First-principles data

Formula  Space group  System  Functional  Remark  Result  expt.
MoNbN2  P4/mmm  -  GGA-PBEsol  -  N(E) within ~0.2 eV of EF 0.605 states/eV per atom; ΔE (vs. P-6m2 phase) 86.92 meV atom⁻¹  -
YScAlN3  I4mm  -  GGA-PBE  -  formation energy from the elements -1.4 eV per atom  -
La2TiCoS6  Fm-3m  -  GGA-PBE  -  total magnetic moment per atom 0.1 Bohr magnetons per atom  -
TlGaSeTe  P4mm  at 8 GPa  GGA-PBEsol  -  calculated E_gap 0.0 eV  -
Pd2InAl3  Fmm2  biaxial ε∥ = +2%, (100) plane  GGA-PBEsol  doubtful  strain energy per atom 6.871 meV atom⁻¹  -
LiPb2O6I  Fm-3m  -  HSE06@PBE  -  calculated E_gap 4.0 eV  -
Sn2SiGeO8  Pmmm  uniaxial [100] strain of +0.5%  GGA-PBEsol  -  calculated E_gap 1.0 eV  -
Sn4SSe3  P4/mmm  at the lattice parameters of Pb4SSe3  GGA-PBE  without LO-TO splitting  maximum zone-center phonon frequency (no LO-TO splitting) 149 cm⁻¹  -
InGaTe2  I222  -  GGA-PBE  doubtful: the gap is so narrow that the bands may be crossed or inverted  calculated minimum direct band gap 0.079 eV  -
Nb3WO8  Immm  uniaxial [010] strain of -1.5%  GGA-PBE  -  N(E) within ~0.4 eV of EF 0.463 states/eV per atom  -
hexagonal Li3P  P63/mmc  +2% biaxial strain in the (0001) plane  CHGNet 0.3.0 (machine-learned potential)  without LO-TO splitting  maximum zone-center phonon frequency (no LO-TO splitting) 446 cm⁻¹  -
InAlN2  P3m1  biaxial ε∥ = +1%, (0001) plane  DFT-LDA  without LO-TO splitting  maximum zone-center phonon frequency (no LO-TO splitting) 711 cm⁻¹  -
MgZnSn4O10  Amm2  -  rigid-ion Morse (force field)  -  volume 13 Å³/atom  -
Ti2SiGe  P2/m  -2.4% uniaxial strain along [100]  PET-OMat-S (machine-learned potential)  without LO-TO splitting  maximum zone-center phonon frequency (no LO-TO splitting) 354 cm⁻¹  -
SnSi3  R3m  -  PET-OMAD-S (machine-learned potential)  -  volume 23 Å³/atom  -
calcite-type strontium carbonate  -  -  r²SCAN  -  hole conductivity effective mass (directional harmonic mean) 2.679 m0  -
Cs2MgH2F2  I4/mmm  -  r²SCAN  -  calculated minimum direct band gap 4.285 eV  -
W2Ti2SSe7  Pm  -  DFT-LDA  -  formation energy from the elements -0.9 eV per atom  -
tantalum carbide  P-62m  -  r²SCAN  -  volume 12 Å³/atom  TaC (Fm-3m): volume 11.04 Å³/atom (diffraction)
SrCo2O3  Cmmm  biaxial ε∥ = -0.8%, (010) plane  GGA-PBE  -  length of lattice vector a 3.804 angstrom; cell length b 11.47 angstrom; lattice constant c 3.654 angstrom; density 5.282 g/cm³; mean NN distance 1.999 angstrom; shortest Co–neighbor distance in the first coordination shell 1.856 angstrom  -
PtSn4  Ccce  uniaxial [001] strain of -1.5%  PET-MAD-S 1.6 (machine-learned potential)  -  strain energy per atom 1.507 meV atom⁻¹; uniaxial stress (tension positive) -1.279 GPa  -
wurtzite AlN  P63mc  -1.6% uniaxial strain along [11-20]  PBE+D3(BJ)  -  volume 10 Å³/atom  unstrained AlN (P63mc): volume 10.43 Å³/atom (diffraction)
TiBiSc2O6  R32  -  SCAN  doubtful  N(E) within ~0.2 eV of EF 0.170 states/eV per atom; spin polarization around the Fermi energy 65.39 %  -
K4AgAuBi2  C2/m  biaxial ε∥ = +0.5%, (100) plane  PBE+D3(BJ)  -  electron band mass 0.27 m0  -